Calculated properties

[B1WC] Pd3PtAg2S6 (P-3m1), at 16 GPa (remark: doubtful): calculated smallest direct gap = 0.674 eV
[GW (G₀W₀@r2SCAN)] cotunnite HfO2, (001) in-plane biaxial strain of -2.4%: calculated smallest direct gap = 4.829 eV [measured: unstrained HfO2 (phase not stated): smallest direct gap 5.9 eV]
[HISS] orthorhombic Ag2HgSiSe2Te2 (Fmm2, no. 42): calculated smallest direct gap = 1.058 eV
[DFT-PBEsol] tetragonal Sr2Ca2Sb2S (I4/mmm, no. 139), constrained to the Sr2Ca2Bi2S lattice: calculated smallest direct gap = 1.088 eV
[r2SCAN+rVV10] orthorhombic LaNbO4 (Cmc21, no. 36): calculated smallest direct gap = 3.736 eV [measured: LaNbO4 (monoclinic fergusonite, C2/c): band gap 4.35 eV (powder, UV-vis diffuse reflectance)]
[DFT (r2SCAN)] Ba6Se3TeS2 (C2/m): calculated smallest direct gap = 2.244 eV
[GW (G₀W₀@HSE06)] tetragonal SiTe2 (I-42d, no. 122): calculated smallest direct gap = 2.635 eV
[DD-RSH-CAM] beta-Si3N4 (P63/m, no. 176): calculated smallest direct gap = 7.240 eV [measured: Si3N4 (c (cubic), Fd-3m): band gap 4.8 eV]
[AM05] monoclinic Ta2Se5 (C2/c, no. 15) (remark: doubtful: the gap is so narrow that the bands may be crossed or inverted): calculated smallest direct gap = 0.137 eV
[HSE06+D3(BJ)] PSI (C2/m): calculated smallest direct gap = 1.807 eV
[DD-r2SCANH] rhombohedral CdGeBr6 (R-3, no. 148): calculated smallest direct gap = 1.996 eV
[r2SCAN+D3(BJ)] hexagonal NaAlPH (P63mc, no. 186), 5 GPa: calculated smallest direct gap = 3.406 eV